DFT results

## GeHf3O8 (#38)
GGA-PBE results
average volume per atom: 12.0 Å3/atom

## ScTaSb2Cl2 (#10)
PBE+D3(BJ) results
average volume per atom: 23.0 Å3/atom

## Y2InN3 (#71)
MACE-MPA-0+D3(BJ) (machine-learned potential) results
average volume per atom: 13.9 Å3/atom

## Zr4CrN5 (#87)
GGA-PBEsol results
average volume per atom: 11.3 Å3/atom

## InSc2Al3N6 (#38)
r2SCAN meta-GGA results
average volume per atom: 10.2 Å3/atom

## PtGe4 (#125)
GGA-PBEsol results
average volume per atom: 17.6 Å3/atom

## In3AlP2As2 (Cm), +2% biaxial strain in the (001) plane
GGA-PBEsol results
average volume per atom: 25.9 Å3/atom

## Fe2Co3PtNi6 (#6), ε_biax = +2% in the (010) plane
EAM (force field) results
average volume per atom: 11.3 Å3/atom

## ordered ZnSe0.5Te0.5 (#160), ε_biax = -2% in the (0001) plane
PET-MAD-S 1.6 (machine-learned potential) results
average volume per atom: 24.9 Å3/atom

## PtCu3 (#166)
EAM (force field) results
average volume per atom: 12.3 Å3/atom

## L12 Fe3Ni
GGA-PBE results
average volume per atom: 11.6 Å3/atom

## cubic VFeSb
PET-OMat-S (machine-learned potential) results
average volume per atom: 16.2 Å3/atom

## L12 ScAl3 (Pm-3m)
CHGNet 0.3.0 (machine-learned potential) results
average volume per atom: 17.4 Å3/atom

## fluorite-type SrCl2, ε_biax = +1% in the (001) plane
GGA-PBE results
average volume per atom: 29.5 Å3/atom
lab value: unstrained SrCl2 (Fm-3m): volume = 28.30 Å³/atom (diffraction)

## ordered MoGe0.5Si1.5 (#38)
BLYP results
average volume per atom: 14.9 Å3/atom

## ordered Ge1.5Si1.5N4 (#6), ε_biax = +0.75% in the (100) plane
GGA-PBE results
average volume per atom: 11.7 Å3/atom

## SrTi2HfO6 (#155), pressurized to 3 GPa
GGA-PBE results
average volume per atom: 11.7 Å3/atom

## CaAuAs (P63/mmc), +2% biaxial strain in the (10-10) plane
r2SCAN meta-GGA results
average volume per atom: 23.1 Å3/atom

## ordered Ge0.5SiSn0.5C (#8), under uniaxial strain of +0.5% in the [010] direction
r2SCAN meta-GGA results
average volume per atom: 15.2 Å3/atom

## L10 NiFe, pressurized to 5 GPa
PW91 results
average volume per atom: 11.0 Å3/atom
lab value: NiFe (P4/mmm) at ambient pressure: volume = 11.49 Å³/atom (diffraction)

## As2Se3 (C2/m), +4.5% biaxial strain in the (100) plane
MACE-MPA-0+D3(BJ) (machine-learned potential) results
average volume per atom: 25.7 Å3/atom
lab value: unstrained As2Se3 (C2/m): volume = 23.13 Å³/atom (diffraction)

## ordered CdS0.6Se0.2Te0.2 (#44), pressurized to 2 GPa
vdW-DF results
average volume per atom: 28.5 Å3/atom

## Pb2ZrTaO6 (#123), pressurized to 4 GPa
r2SCAN meta-GGA results
average volume per atom: 13.6 Å3/atom

## VTiO4 (#65)
PET-OMat-S (machine-learned potential) results
average volume per atom: 10.5 Å3/atom